First-principles data

formula  space group  system  functional  remark  room-temperature resistivity [micro-ohm cm]  experiment
tetragonal BaMg$_{2}$Cu$_{2}$  I4/mmm  -  r²SCAN  -  17.1  -
orthorhombic Ti$_{3}$LiAl$_{2}$  Cmmm  cell parameters taken from Ti$_{3}$ZnAl$_{2}$  PBEsol  -  28.9  -
Cu7Al  Fm-3m  -  r²SCAN  -  3.5  -
hexagonal TiAuAl  P$\bar{6}$m2  -  PBEsol  -  39.2  -
tetragonal Ti$_{2}$CoAl$_{8}$  P4/mmm  -  r²SCAN  -  18.1  -
Zr3As  Pm-3n  -  r²SCAN  doubtful  112.7  -
β-PdCu  -  -  PBEsol  -  4.4  resistivity 5.48 μΩ cm (polycrystal, 295 K, resistometry)
Heusler ScPd$_{2}$Sn  -  [001] axis strained by +3%, remaining dimensions unchanged  r²SCAN  -  57.5  unstrained ScPd2Sn (Fm-3m): resistivity 86.38 μΩ cm (polycrystal, 300 K, ac van der Pauw four-probe)
hexagonal MoIr  P$\bar{6}$m2  -  PBEsol  -  9.7  -
CaCu2  Imma  -  r²SCAN  -  9.0  -
CuGaAl2  Cmcm  -  r²SCAN  -  13.3  -
orthorhombic YRhAuCu  Pmmm  cell parameters taken from YRhAuAg  PBEsol  -  9.8  -
Ta3W2  I4/mmm  -  PBEsol  -  8.7  Ta0.6W0.4 (alloy, Im-3m): resistivity 31 μΩ cm (polycrystal, powder metallurgy, read from smoothed curve)
hexagonal Mg$_{2}$PtSi  P6$_{3}$/mmc  cell parameters taken from Mg$_{2}$PtAl  PBEsol  -  16.3  -
Ta2CO  P-3m1  -  PBEsol  -  49.9  -
cubic RhAuCu$_{4}$  F$\bar{4}$3m  -  r²SCAN  -  7.0  -
Ru3Si2  P-3m1  -  r²SCAN  -  28.0  -
orthorhombic Nb$_{3}$Pd  Cmmm  -  PBEsol  -  17.9  -
cubic AgPtSb  F$\bar{4}$3m  -  r²SCAN  doubtful: two programs disagree under PBEsol  28.0  -
hexagonal LaZrSi$_{3}$  P6$_{3}$/mmc  -  PBEsol  -  25.6  -
orthorhombic TiIn  Pmma  -  r²SCAN  -  37.4  -
tetragonal NbPt$_{2}$Zn$_{3}$  P4/mmm  cell parameters taken from NbNi$_{2}$Zn$_{3}$  PBEsol  -  8.3  -
CaScSe2  R-3m  on the lattice of CaYSe2  PBEsol  -  39.8  -
tetragonal SrSnP  P4/nmm  -  r²SCAN  -  48.4  -